First-principles data

Ba$_3$O$_8$Ti$_3$ in P4/mmm by DFT (r2SCAN) (remark: the magnetic order is undecided) -> largest atomic moment 0.34 μB
Mo5B6 in Cmmm by DFT (r2SCAN) -> elongation of the equilibrium shape 1.07, flatness of the equilibrium shape 1.09, mean surface energy of the equilibrium shape 2.36 J/m², formation energy of a 5 nm particle -0.270 eV per atom, sphericity of the equilibrium shape 0.90
NbO$_6$SbTi in P2$_1$/c by DFT (r2SCAN) -> shear modulus 63 GPa, Young's modulus 160 GPa
As$_2$O$_8$Zn$_3$(001) surface in P2$_1$/c by HSE06, as a correction to r2SCAN+rVV10 (remark: a learned potential puts a cut that couldn't be used 0.13 J/m² lower) -> ionisation energy by HSE06 8.27 eV, electron affinity by HSE06 at the most stable face 3.87 eV
CaAl2S4 in Fddd by an estimate of Ce³⁺'s light (r2SCAN+U ΔSCF and a learned potential's force constants, scaled to measurement) -> estimated energy of Ce³⁺'s 5d-4f emission 2.91 eV
AlCu$_2$GaO$_4$ in P$\bar{3}$m1 by hybrid DFT (HSE06) -> calculated band gap 2.87 eV [measured: CuAl0.5Ga0.5O2 (alloy, R-3m): band gap = 2.84 eV (optical absorption)]
Ca2SnSe4 in Pnma by hybrid DFT (HSE06) -> calculated least direct gap 2.67 eV, calculated band gap with spin-orbit coupling 2.54 eV
Ca$_2$Ga$_2$O$_5$ in Ima2 by DFT (r2SCAN) -> shear modulus 69 GPa, Young's modulus 178 GPa
α-AgS$_2$Sb in C2/c by hybrid DFT (HSE06) -> calculated least direct gap 2.14 eV, calculated band gap with spin-orbit coupling 1.96 eV [measured: band gap = 1.7 eV (miargyrite)]
ordered CdTe$_{0.8}$Se$_{0.2}$ in P3m1 by r2SCAN+rVV10 -> calculated least direct gap 0.77 eV [measured: CdTe0.8Se0.2 (alloy, F-43m): band gap = 1.43 eV (photoluminescence)]
Au$_4$Ho in I4/m, H interstitial (H$_{i}$) by DFT (r2SCAN) (remark: in a cell of 10 atoms) -> binding energy of one added H atom -0.55 eV, volume that one added H atom takes up 6.5 Å³
ε-Bi$_2$O$_3$ in Pccn by the study of doping limits (r2SCAN, against HSE06's band edges) -> n-type doping limit below the conduction-band bottom 0.51 eV, p-type doping limit above the valence-band top 1.16 eV
NiRh2Zn3 in P-3m1 by r2SCAN+rVV10 -> elongation of the equilibrium shape 1.01, flatness of the equilibrium shape 1, mean surface energy of the equilibrium shape 2.244 J/m², formation energy of a 5 nm particle -0.168 eV per atom, sphericity of the equilibrium shape 0.95
chalcopyrite GeMgP$_2$, Tl incorporated on the Mg sublattice (TlMg) by r2SCAN, against HSE06's band edges -> defect's donor level, below the conduction-band bottom 0.36 eV, defect's deepest level, from the nearer band edge 0.36 eV
HfNb$_8$O$_{48}$Pb$_{16}$Ti$_3$Zn$_4$ in Cm by DFT (r2SCAN) -> volume 13.6 Å³/atom
NOZr$_3$ in C2/m by DFT (r2SCAN) -> bulk modulus 187 GPa
NaPd3S4 in Pm-3n by DFT (r2SCAN) -> volume 18.1 Å³/atom
CdNd$_2$Sb$_4$ in P$\bar{4}$m2 by r2SCAN+rVV10 -> bulk modulus 61 GPa
Na8Li9Fe4O16 in P1 by r2SCAN+U -> largest atomic moment 3.69 μB, magnetisation 0.00 T, lead of parallel spins over the best other order -2 meV per magnetic atom
Sc31TiAg32 in Im-3m by DFT (r2SCAN) -> bulk modulus 89 GPa
BiInO3 in Pna21 by r2SCAN, of the electrons alone, at long wavelengths -> birefringence 0.091, refractive index 2.335
Ru$_5$V$_4$Zn in P4/mmm by DFT (r2SCAN) (remark: the magnetic order is undecided) -> magnetic moment 0.15 μB/atom
NaScTe$_2$ in R$\bar{3}$m by r2SCAN+rVV10 -> density 4.72 g/cm³, energy above competing phases -96 meV/atom, cohesive energy 3.99 eV/atom
Hf$_2$NbSi$_2$(310) surface in P4/mbm by DFT (r2SCAN) -> surface energy 2.52 J/m2
As$_3$Ti$_5$(100) surface in Pnma by DFT (r2SCAN) -> surface energy 1.52 J/m2
AlCdSSb in Cc by r2SCAN+rVV10 -> calculated band gap 1.34 eV
ordered BaTe$_{0.5}$Se$_{1.5}$ in Immm by r2SCAN+rVV10 -> calculated band gap 0.00 eV
AuO$_4$P in C2/c by the study of doping limits (r2SCAN, against HSE06's band edges) -> n-type doping limit below the conduction-band bottom -0.55 eV, p-type doping limit above the valence-band top 0.25 eV
Ir$_5$Sn$_7$ in I4mm by DFT (r2SCAN) -> density 12.44 g/cm³, energy above competing phases 3 meV/atom, cohesive energy 5.14 eV/atom, states at Fermi level 0.35 per eV per atom
H$_{14}$NaO$_{24}$P$_8$Sc$_3$ in P$\bar{1}$ by DFT (r2SCAN) -> depth of the self-trapped hole's level 3.06 eV, hole self-trapping energy 1.231 eV
Hf$_3$NSc in Pm$\bar{3}$m by DFT (r2SCAN) -> bulk modulus 137 GPa
Rh$_6$Ti$_5$V in Immm by DFT (r2SCAN) -> root-mean-square Fermi velocity 2.68 10⁵ m/s, plasma frequency along a 2.63 eV, plasma frequency along b 3.20 eV, plasma frequency along c 2.38 eV